{"compound": "AsRhSr", "space_group": "P6₃/mmc", "system": "(11-20) surface, 6.2 Å film", "method": "r²SCAN+SOC", "remark": "doubtful: it includes the strain energy of another functional's geometry", "γ_surf [J/m2]": 1.03}
{"compound": "Al₃Mo₈NiRh₄", "space_group": "I4/mmm", "method": "PBEsol", "compression modulus [GPa]": 239}
{"compound": "Ge₆STe₅", "space_group": "Pm", "system": "neutral vacant Ge site (VGe) (site 3 of 6), 24-atom cell", "method": "HSE06", "remark": "doubtful: the k-mesh, or the interpolation on it, may be too coarse", "computed largest eigenvalue gap in the neighborhood of the Fermi level [eV]": 0.404}
{"compound": "ordered Si₀.₅Ge₀.₅", "space_group": "P1", "system": "neutral vacant Ge site (VGe) (site 3 of 7), 28-atom cell, Si-rich", "method": "PBEsol", "ΔEf [eV]": 3.19}
{"compound": "AsGe₂Ni₉", "space_group": "P4/mmm", "system": "Ge-site Bi (BiGe), 1 in 8", "method": "PBEsol", "energy of substitution [eV]": 2.31}
{"compound": "Ga₃Zn₇", "space_group": "P-1", "method": "r²SCAN", "compression modulus [GPa]": 67}
{"compound": "HfS₃SeTa", "space_group": "Pm", "system": "two-dimensional structure, 1 layer", "method": "optB88-vdW", "remark": "doubtful", "near-Fermi-level density of states (DOS, window half-width ≈ 0.2 eV) [states/eV per atom]": 0.386}
{"compound": "Co₂Fe₃Ni", "space_group": "P4mm", "method": "HSE06", "near-Fermi-level density of states (DOS, window half-width ≈ 0.2 eV) [states/eV per atom]": 0.476, "spin polarization P close to the Fermi level [%]": -58.55, "largest single-site spin moment (m_max) [μ_B]": 3.057}
{"compound": "A15 Fe", "space_group": "Pm-3n", "system": "(001) surface, 11.6 Å film", "method": "r²SCAN+rVV10", "vacuum work function [eV]": 3.84, "experiment": "Fe (Im-3m): work function 4.67 eV ((001) face)"}
{"compound": "Bi₂La₆Zn", "space_group": "P-62m", "method": "PET-OMat-S (machine-learned potential)", "cell volume per atom [Å³/atom]": 33.6}
{"compound": "HfO₈Ti₂W", "space_group": "C222", "system": "neutral vacant O site (VO) (next to 1 Hf and 2 Ti), 36-atom cell", "method": "r²SCAN", "near-Fermi-level density of states (DOS, window half-width ≈ 0.4 eV) [states/eV per atom]": 0.342, "spin polarization P close to the Fermi level [%]": 79.76, "total magnetic moment per cell [μ_B]": 5.989, "largest single-site spin moment (m_max) [μ_B]": 0.817}
{"compound": "Au₆RhZr₂", "space_group": "C2/m", "method": "PBEsol", "softest optical mode frequency at q = 0 (negative if unstable) [cm-1]": 66.34}